DFT results

According to GGA-PBEsol, PbSnTi2O6 in P4/mmm, No. 123 has a computed band gap E_g of 1.18 eV.
At the GGA-PBEsol level, AlInNSb in Pmm2, No. 25 shows a computed band gap E_g of 0.00 eV.
According to HSE03, ZnGeN2 in P3m1 (on the lattice of ZnSiN2) has a computed band gap E_g of 0.69 eV. In experiments on unstrained ZnGeN2 (orthorhombic, Pna21), the band gap is 3.3 eV (direct).
At the HSE06@PBE level, corundum-type Rh2O3 shows a computed band gap E_g of 2.15 eV. In experiments on it, the band gap is 1.4 eV (I).
At the PW91 level, zinc-blende GaBi (ε = +1% along [110], all other strain components zero) shows a computed band gap E_g of 0.00 eV.
At the SCAN level, PtNiSi2 in Pmc21, No. 26 (ε = +3.6% along [010], all other strain components zero) shows a computed band gap E_g of 0.00 eV.
At the GW (G0W0 from PBE) level, delta-HAlO2 in Pmn21, No. 31 shows a computed band gap E_g of 8.36 eV.
At the rev-vdW-DF2 level, VNbSe4 in P-6m2 shows a computed band gap E_g of 0.00 eV.
According to HSEsol, YNbO4 in P-4m2, No. 115 has a computed band gap E_g of 3.01 eV. When YNbO4 (C2/c) is measured, the band gap is 4.1 eV (powder, absorption edge and luminescence excitation).
According to DFT-LDA, Zr10SiAsSb6 in P-31m, No. 162 (ε = +2% along [0001], all other strain components zero) has a computed band gap E_g of 0.00 eV.
At the HSEsol level, rock-salt RbCl shows a computed band gap E_g of 6.02 eV. In experiments on it, the band gap is 8.3 eV.
At the r²SCAN level, Ta2VN3 in P3, No. 143 shows a computed band gap E_g of 0.00 eV.
At the PW91 level, VNb2GeSi5 in I4mm, No. 107 shows a computed band gap E_g of 0.00 eV.
At the GGA-PBE level, Mn3Co4 in R-3m, No. 166 shows a computed band gap E_g of 0.00 eV.
At the GGA-PBEsol level, WMoC in I-4m2 (+1.6% uniaxial strain along [110], other dimensions held) shows a computed band gap E_g of 0.00 eV.
According to AM05, NbWTa2Ge8 in Pmmm, No. 47 has a computed band gap E_g of 0.00 eV.
According to HSE, Ga2AlAs2P in I-4m2, No. 119 has a computed band gap E_g of 1.98 eV.
At the HSE level, a sheet of SnSe shows a computed band gap E_g of 1.20 eV.
At the PBE0@PBE level, Ca6Bi3Br2Cl in P31m shows a computed band gap E_g of 2.23 eV.
According to DFT-LDA, Hf4ZrTa5Si6 in P3, No. 143 has a computed band gap E_g of 0.00 eV.
According to GGA-PBE, ordered AlSb0.75As0.25 in Amm2, No. 38 (+0.8% isotropic strain within the (001) plane) has a computed band gap E_g of 0.37 eV.
According to PBEsol+D3(BJ)-ATM, ordered Na2Si0.5Ge0.5O3 in Cm, No. 8 has a computed band gap E_g of 3.46 eV.
At the r²SCAN level, α-CsSnI3 (ε = +1.6% along [001], all other strain components zero) shows a computed band gap E_g of 0.51 eV.
At the DFT-LDA level, Sr4ICl7 in Pm shows a computed band gap E_g of 4.04 eV.
According to revTPSS, SrPbTi2O6 in P4/mmm (+0.75% biaxial strain in the (001) plane) has a computed band gap E_g of 1.95 eV. When Pb0.5Sr0.5TiO3 (alloy) is measured, the optical gap is 3.55 eV (film).
According to DFT-LDA, YSc2N3 in C2/m, No. 12 (-0.75% uniaxial deformation along [010]) has a computed band gap E_g of 0.00 eV.
According to DFT-LDA, Au4NCl in I-4m2, No. 119 (at a pressure of 8 GPa) has a computed band gap E_g of 0.00 eV.
At the HSE level, PbCdSeTe in R3m, No. 160 (-1.5% uniaxial deformation along [11-20]) shows a computed band gap E_g of 0.53 eV.
At the GW (G0W0 from PBE) level, c-Na3SbS4 (ε = +2% along [111], all other strain components zero) shows a computed band gap E_g of 3.37 eV.
According to GGA-PBE, double perovskite Sr2MgWO6 in I4/m, No. 87 (+1% isotropic strain within the (001) plane) has a computed band gap E_g of 3.01 eV. In experiments on unstrained Sr2MgWO6 (I4/m), the optical gap is 3.6 eV (at room temperature, from the onset of optical absorption).
According to HSE06@PBE, Mg6S4TeSe in R3, No. 146 has a computed band gap E_g of 3.56 eV.
At the GGA-PBEsol level, HgTlAlTe4 in I-4, No. 82 shows a computed band gap E_g of 0.16 eV.